{"formula": "Ti4GaN2", "sg": "Cmcm", "case": "Ge substituting for Ga, 1 in 6", "xc": "DFT (PBEsol)", "substitution energy [eV]": -0.41}
{"formula": "UCaO4", "sg": "R-3m, No. 166", "xc": "HSE06 hybrid DFT", "calculated widest gap near the Fermi level [eV]": 3.854, "calculated gap between filled and empty levels [eV]": 3.854}
{"formula": "Sr2Pd5Au5", "sg": "Pmmm, No. 47", "xc": "WC", "density of states within about 0.4 eV of the Fermi level [states/eV per atom]": 0.468}
{"formula": "SrCaAgBi", "sg": "F-43m, No. 216", "case": "cadmium on the silver site, 1 in 8", "xc": "HSE06 hybrid DFT", "largest spin moment on one atom [μB]": 0.264}
{"formula": "Ba2GaSnAs", "sg": "P21/m, No. 11", "xc": "r2SCAN meta-GGA", "lattice constant a [Å]": 7.995, "lattice constant b [Å]": 4.636, "lattice constant c [Å]": 10.22, "density [g/cm³]": 4.944, "mean distance to the nearest neighbour [Å]": 2.778, "β of the conventional cell [°]": 107.5}
{"formula": "VB2", "case": "(10-11) film, about 8 Å thick, with Hf for the outermost V", "xc": "DFT (PBEsol)", "calculated band gap [eV]": 0.00}
{"formula": "Zr2MnIr2NiAl2", "sg": "P-4m2", "case": "neutral Ir vacancy (site 1 of 2), 32-atom cell", "xc": "r2SCAN meta-GGA", "remark": "doubtful: the cells may be in different spin or electronic states, so their differences needn't come from the stated change", "density of states within about 0.4 eV of the Fermi level [states/eV per atom]": 0.588, "net spin moment of the cell [μB]": 9.937}
{"formula": "NbTi5Si6", "sg": "Immm, No. 71", "case": "neutral niobium on the titanium site (site 1 of 3), 24-atom cell", "xc": "HSE06 hybrid DFT", "density of states within about 0.4 eV of the Fermi level [states/eV per atom]": 0.410}
{"formula": "Sc3RuGa2Al3", "sg": "P31m, No. 157", "xc": "DFT-LDA", "density of states within about 0.4 eV of the Fermi level [states/eV per atom]": 0.570}
{"formula": "Zr4Ag3AuZn8", "sg": "Imm2, No. 44", "xc": "r2SCAN meta-GGA", "density of states within about 0.4 eV of the Fermi level [states/eV per atom]": 0.465, "energy of mixing from ZrAuZn2 and ZrAgZn2 in the Cmcm structure [meV/atom]": 1.482}
{"formula": "Ca2Li8AsP3", "sg": "Pm", "xc": "HSE06 hybrid DFT", "calculated band gap [eV]": 1.68}
{"formula": "tetragonal perovskite SrRuO3", "sg": "I4/mcm, No. 140", "case": "silicon on the oxygen site (6-fold site), 1 in 24", "xc": "SevenNet-l3i5 (machine-learned potential)", "substitution energy [eV]": 5.47}
{"formula": "V5GaGe2", "sg": "I4/mcm", "xc": "DFT (PBEsol)", "density of states within about 0.4 eV of the Fermi level [states/eV per atom]": 0.833, "shear modulus (Hill average) [GPa]": 99.38, "Young's modulus (Hill average) [GPa]": 253.3, "elastic constant C11 [GPa]": 382.0, "elastic constant C12 [GPa]": 108.8, "elastic constant C13 [GPa]": 97.91}
{"formula": "L12 MnPt3", "sg": "Pm-3m", "case": "Fe substituting for Mn, 1 in 8", "xc": "r2SCAN meta-GGA", "remark": "doubtful", "density of states within about 0.4 eV of the Fermi level [states/eV per atom]": 0.628}
{"formula": "Ta3Ag2", "sg": "I4/mmm", "xc": "r2SCAN-L", "remark": "doubtful: it includes the strain energy of another functional's geometry", "formation energy [eV per atom]": 0.18}
{"formula": "Ta2Te3", "case": "sheet", "xc": "DFT (PBEsol)", "work function [eV]": 4.34}
{"formula": "Ti8CuNi2Pt", "sg": "I4/mmm, No. 139", "xc": "EAM (force field)", "bulk modulus [GPa]": 120}
{"formula": "Sr3Pd7Si2", "sg": "C2/m, No. 12", "case": "arsenic on the silicon site, 1 in 6", "xc": "r2SCAN meta-GGA", "substitution energy [eV]": 0.57}
{"formula": "Na2TcI6", "sg": "R-3", "case": "Te substituting for I, 1 in 24", "xc": "HSE06 hybrid DFT", "remark": "doubtful: it includes the strain energy of another functional's geometry", "substitution energy [eV]": -0.22}
{"formula": "FeVO4", "sg": "Pnc2", "xc": "HSE06 hybrid DFT", "remark": "not the ground state", "calculated widest gap near the Fermi level [eV]": 2.336, "calculated gap between filled and empty levels [eV]": 2.336, "largest spin moment on one atom [μB]": 4.154, "expt.": "FeVO4 (P-1): optical gap 2.1 eV, ordered moment 4.51 μB (for Fe, the largest of three sites, along the ellipse's major axis, at 2 K, by neutron diffraction)"}
{"formula": "Zr3ZnO", "sg": "Cmcm", "xc": "HSE06 hybrid DFT", "volume [Å³ per atom]": 16.9}
{"formula": "Ba6Se4S", "sg": "C2/m, No. 12", "xc": "DFT (PBEsol)", "volume [Å³ per atom]": 37.6}
{"formula": "Li4SrBi2", "sg": "R-3m, No. 166", "xc": "HSE06 hybrid DFT", "calculated smallest direct gap [eV]": 1.398}
{"formula": "CdIn2SeTe3", "sg": "P1, No. 1", "case": "zirconium on the indium site (site 1 of 2), 1 in 10", "xc": "DFT (PBEsol)", "remark": "doubtful", "net spin moment of the cell [μB]": 0.252, "largest spin moment on one atom [μB]": 0.091}
{"formula": "Al3GaPSb3", "sg": "Pm", "xc": "DFT (PBEsol)", "volume [Å³ per atom]": 26.9}
{"formula": "RbSe", "sg": "P31m, No. 157", "case": "bismuth on the selenium site (site 2 of 2), 1 in 18", "xc": "HSE06 hybrid DFT", "remark": "doubtful: it includes the strain energy of another functional's geometry", "substitution energy [eV]": 1.92}
{"formula": "Fe2ZnAl(100) slab", "sg": "I-4m2, No. 119", "case": "5.4 Å film", "xc": "vdW-DF2", "remark": "doubtful", "spin polarisation near the Fermi level [%]": -47.75}
{"formula": "Y4SeS2", "sg": "R-3m", "case": "(11-20) surface, 3.8 Å film", "xc": "PET-OMAD-S (machine-learned potential)", "surface energy [J/m²]": 1.11}
{"formula": "Ca3Cu2Zn2P4", "sg": "P-3m1", "case": "Ge substituting for P (3-fold site), 1 in 12", "xc": "DFT (PBEsol)", "substitution energy [eV]": 1.33}
{"formula": "ScHfSn", "sg": "P4/nmm, No. 129", "xc": "r2SCAN meta-GGA", "volume [Å³ per atom]": 23.3}
{"formula": "Sc6ZnBi2(10-10) slab", "sg": "P-62m, No. 189", "case": "13.5 Å film", "xc": "r2SCAN+D3(BJ)-ATM+SOC", "density of states within about 0.2 eV of the Fermi level [states/eV per atom]": 1.346}
{"formula": "RbLi2YCl6(11-20) slab", "sg": "R-3, No. 148", "case": "6.5 Å film", "xc": "HSE06 hybrid DFT", "ionization energy [eV]": 7.93}